{"formula": "Pd7Pb", "sg": "Fm-3m", "case": "at 4 GPa", "xc": "PBEsol", "N(E) within ~0.2 eV of E_F [states/eV per atom]": 1.232}
{"formula": "intermetallic Cs2NiBi2", "sg": "Cmcm", "xc": "PET-OMat-S (machine-learned potential)", "E_form [eV atom⁻¹]": -0.20}
{"formula": "Na2ZrSeO6", "sg": "R-3", "xc": "HSE06", "calculated electronic band gap [eV]": 3.78}
{"formula": "magnesium mercury zinc sulfide (Mg3HgZn3S7)", "sg": "R3m", "xc": "OFR2", "calculated electronic band gap [eV]": 1.31}
{"formula": "Sb3S4", "sg": "R-3m", "xc": "rVV10", "E_form [eV atom⁻¹]": -0.27}
{"formula": "C8H10P2", "sg": "P2_1/c", "case": "under 2 GPa", "xc": "r2SCAN+D3(BJ)", "calculated electronic band gap [eV]": 3.39}
{"formula": "CrWMo2C2N2", "sg": "P-3m1", "xc": "MACE-MPA-0 (machine-learned potential)", "C44 [GPa]": 161.7, "isotropic Poisson ratio (VRH)": 0.308, "longitudinal sound velocity v_l (polycrystalline) [km s⁻¹]": 8.017, "shear sound speed (polycrystalline) [km s⁻¹]": 4.222, "Debye temperature from elastic constants [K]": 658.5}
{"formula": "intermetallic MoAu7", "sg": "P-6m2", "xc": "PBEsol", "K_0 [GPa]": 185}
{"formula": "Re4Fe2PtPd3", "sg": "P4mm", "case": "on the lattice of Re4Fe2PtNi3", "xc": "r²SCAN", "N(E) within ~0.2 eV of E_F [states/eV per atom]": 0.771, "spin polarisation in the vicinity of the Fermi level [%]": 4.12, "largest on-site spin moment [Bohr magnetons]": 2.141}
{"formula": "iron cobalt silicide (FeCoSi)", "sg": "P3m1", "case": "(11-20) plane strained biaxially by +2%", "xc": "PET-OMat-S (machine-learned potential)", "average volume per atom [Å³/atom]": 11.2}
{"formula": "Sn3S4Te2", "sg": "P3m1", "case": "(0001) plane strained biaxially by +2%", "xc": "rSCAN", "calculated electronic band gap [eV]": 0.00}
{"formula": "C36H30O6", "sg": "P-1", "xc": "rVV10", "remark": "doubtful: the cell isn't fully relaxed", "average volume per atom [Å³/atom]": 9.2}
{"formula": "intermetallic Mg5Y", "sg": "Cmmm", "xc": "MACE-MPA-0 (machine-learned potential)", "E_form [eV atom⁻¹]": -0.05}
{"formula": "magnesium chromium chloride (MgCrCl6)", "sg": "R-3", "xc": "PBEsol", "average volume per atom [Å³/atom]": 20.7}
{"formula": "δ-U2Ti", "xc": "PBEsol", "wavenumber of the lowest-lying optical phonon at the Brillouin zone centre (negative if imaginary) [1/cm]": 124.3}
{"formula": "RbIn2TiCl6", "sg": "R3", "case": "-1.5% biaxial strain in the (0001) plane", "xc": "PBEsol", "net magnetization [μ_B/atom]": 0.10}
{"formula": "Ni2Ag2In5Bi", "sg": "P3m1", "case": "+3% biaxial strain in the (0001) plane", "xc": "HSE06", "N(E) within ~0.2 eV of E_F [states/eV per atom]": 0.328, "strain-induced change in total energy [meV/atom]": 12.04, "average of the two in-plane principal stresses (tension taken as positive) [GPa]": 2.952}
{"formula": "intermetallic Gd2Ag2In", "sg": "P4/mbm", "xc": "PBEsol", "average volume per atom [Å³/atom]": 23.6}
{"formula": "intermetallic Hf3Mn2Ag", "sg": "P4/mmm", "case": "under 15 GPa", "xc": "HSEsol", "average volume per atom [Å³/atom]": 15.4}
{"formula": "SrPtCuZn", "sg": "R3m", "xc": "PBEsol", "C13 [GPa]": 22.85, "C33 [GPa]": 93.94, "C44 [GPa]": 15.11, "isotropic Poisson ratio (VRH)": 0.310, "longitudinal sound velocity v_l (polycrystalline) [km s⁻¹]": 3.536, "shear sound speed (polycrystalline) [km s⁻¹]": 1.856}
{"formula": "zinc cobalt telluride (ZnCoTe2)", "sg": "P-4m2", "xc": "LDA", "remark": "doubtful: it relaxed to a cell whose proportions differ from the given one's by over 8%", "average volume per atom [Å³/atom]": 21.0}
{"formula": "BaHfSb2O8", "sg": "C2/m", "xc": "LDA", "remark": "doubtful", "reciprocal of the direction-averaged inverse hole effective mass [mₑ]": 3.416}
{"formula": "scandium indium gallium nitride (Sc2InGaN4)", "sg": "Ima2", "case": "under 2.5 GPa", "xc": "HSE06", "calculated electronic band gap [eV]": 3.05}
{"formula": "intermetallic Ni3Au", "sg": "I4/mmm", "xc": "HSE06", "remark": "doubtful: the run may have ended in a false, metastable or unconverged electronic or spin state", "net magnetization [μ_B/atom]": 0.66, "expt.": "Ni0.75Au0.25 (alloy, Fm-3m): saturation moment per atom = 0.32 μB (quenched solid solution, from saturation magnetisation extrapolated to 0 K)"}
{"formula": "C12H12O4", "sg": "C2/m", "case": "under 3 GPa", "xc": "rVV10", "wavenumber of the lowest-lying optical phonon at the Brillouin zone centre (negative if imaginary) [1/cm]": 33.77}
{"formula": "BaAg2GeS3Se", "sg": "P2_1", "case": "(100) plane strained biaxially by -3%", "xc": "r²SCAN", "strain-induced change in total energy [meV/atom]": 9.272, "average of the two in-plane principal stresses (tension taken as positive) [GPa]": -1.960}
{"formula": "lead strontium scandium oxide (PbSrSc4O8)", "sg": "P-31m", "case": "using the BaSrSc4O8 cell parameters", "xc": "HSE06", "average nearest-neighbour interatomic distance [Å]": 2.076, "mean bond length between the Pb site and its 12 nearest neighbours [Å]": 3.200}
{"formula": "CuMnO2", "sg": "P-1", "case": "-0.5% uniaxial strain along [100]", "xc": "r²SCAN", "net magnetization [μ_B/atom]": 0.00}
{"formula": "intermetallic Cu3Rh2PtNi2", "sg": "Cm", "xc": "HSE06", "net magnetization [μ_B/atom]": 0.51}
{"formula": "Li2SiSe2S", "sg": "Cmc2_1", "xc": "RS-DDH", "calculated lowest direct bandgap [eV]": 3.920}
{"formula": "intermetallic Ti6MoFe", "sg": "I4/mmm", "case": "uniaxially strained by +0.75% along [001]", "xc": "rMS-RPBEl", "N(E) within ~0.2 eV of E_F [states/eV per atom]": 1.248}
{"formula": "WC-type molybdenum mononitride", "sg": "P-6m2", "xc": "r²SCAN", "average volume per atom [Å³/atom]": 10.1, "expt.": "MoN (P63mc): volume = 10.01 Å³/atom (diffraction)"}